HSE06@PBE predicts that a two-dimensional (2D) nanosheet of beta-indium monoselenide (N = 3 layers) has an electron affinity (EA) of 4.47 eV. In experiments on InSe (layered, R3m), the electron affinity is 4.45 eV (few layers).
HSE06@PBE predicts that silicon substituting for nitrogen (Si_N) in a sheet of boron nitride (1 out of 16) (remark: doubtful) has an electron affinity (EA) of 4.04 eV.
DFT-PBEsol predicts that boron substituting for beryllium (B_Be) in hexagonal beryllium fluoride (space group No. 180) (1 out of 9) has a calculated maximum bandgap in the neighbourhood of the Fermi energy of 7.728 eV and a calculated electronic gap between occupied and empty levels of 0.000 eV.
DFT-PBE predicts that a sheet of Sn6MgZnO8 (remark: doubtful) has an electron affinity (EA) of 2.21 eV.
LAK gives tetragonal AlScN2 (001) (space group No. 141) (4.2 Å thick film) (remark: doubtful: it includes the strain energy of another functional's geometry) a surface energy per unit area of 1.36 J/m².
r2SCAN0 predicts that monoclinic cobalt diphosphide (100) (space group No. 14) (10.1 Å thick film) (remark: doubtful: the step to a band edge, which was taken from another method's bands, may not hold here) has an ionization energy of 6.13 eV.
DFT-PBE predicts that the (11-20) surface of RhPt (space group R-3m) (9.7 Å film) has a surface energy per unit area of 2.10 J/m².
DFT-r2SCAN predicts that boron substituting for carbon (B_C) in monoclinic Hf5C2N3 (space group No. 12) (1 out of 6) has a density of states N(E) averaged over approximately E_F ± 0.4 eV of 0.218 states/eV per atom.
PBE+D3(BJ) predicts that a two-dimensional (2D) nanosheet of rhombohedral FePSe3 (space group No. 148) (N = 2 layers) (remark: doubtful) has a cleaving energy of 0.44 J/m².
DFT-PBEsol predicts that Mn2AlAs (space group P21) (remark: doubtful: the average over energy may be far from the value at the Fermi level itself, and can even change the other way) has a density of states N(E) averaged over approximately E_F ± 0.4 eV of 0.670 states/eV per atom and a spin polarization P close to the Fermi level of -17.68 %.
PBE+D3(BJ) gives a two-dimensional (2D) nanosheet of monoclinic TiZrN2Cl2 (space group No. 10) (N = 2 layers) an ionization energy of 6.63 eV.
DFT-PBE predicts that vanadium substituting for molybdenum in monoclinic Al6MoTi (space group No. 12) (1 out of 6) has a density of states N(E) averaged over approximately E_F ± 0.4 eV of 0.301 states/eV per atom.
DFT-PBE predicts that orthorhombic PbSiGe2 (space group No. 25) has a length of lattice vector a of 4.206 Å, a unit-cell parameter b of 4.246 Å and a c lattice constant of 6.090 Å.
DFT-r2SCAN gives a neutral selenium monovacancy (V_Se) (next to 3 Hf, 3 Se and 1 Zr) in rhombohedral ZrHfSe4 (space group No. 166) (24 atoms per supercell, pure elements as reference) a ΔE_f of -0.22 eV.
PBE0@PBE predicts that monoclinic ZnCd2MgTe4 (space group No. 8) has a calculated direct band gap of 2.427 eV.
DFT-r2SCAN predicts that rutile molybdenum dioxide has an atomic volume of 10.9 Å3/atom. Experimentally, it has a volume of 11.02 Å³/atom (diffraction).
PBE+D4 gives AgAuAs2O6 (space group C2/c) (remark: doubtful: it includes the strain energy of another functional's geometry) a formation energy of -0.58 eV atom⁻¹.
RPBE gives hcp Ru (space group P63/mmc) a density of states N(E) averaged over approximately E_F ± 0.2 eV of 0.863 states/eV per atom and a mean Fermi velocity ⟨v_F⟩ of 6.159 10⁵ m/s.
DFT-PBEsol predicts that the (010) surface of In3Al2NAs4 (space group R3m) (6.0 Å film) has a surface energy per unit area of 0.62 J/m².
HSE06@PBE predicts that InAl2Sb3 (space group P3m1) has a calculated direct band gap of 1.075 eV.
DFT-PBEsol gives a neutral germanium-on-tin antisite (Ge_Sn) in tetragonal Pb2SnGe3 (space group No. 119) (calculated in a cell of 30 atoms) (remark: doubtful) a density of states N(E) averaged over approximately E_F ± 0.4 eV of 0.169 states/eV per atom.
DFT-PBE predicts that silicon substituting for nitrogen (Si_N) (next to 3 Ga and 1 Sc) in hexagonal ScGa2N3 (space group No. 186) (1 out of 24) has a length of lattice vector a of 3.336 Å, a c lattice constant of 16.26 Å, a mean distance between the dopant and its 4 nearest neighbours of 2.405 Å and a per-atom volume change ΔV/V_0 of 2.765 %.
DFT-r2SCAN gives monoclinic ZnPd4Mn (space group No. 11) (remark: not the ground state) a density of states N(E) averaged over approximately E_F ± 0.4 eV of 0.332 states/eV per atom, a spin polarization P close to the Fermi level of -5.75 % and a maximum site-projected spin moment of 4.155 μB.
PET-MAD-S 1.6+D3(BJ) (machine-learned potential) gives HfSSe (space group P3m1) an atomic volume of 23.6 Å3/atom.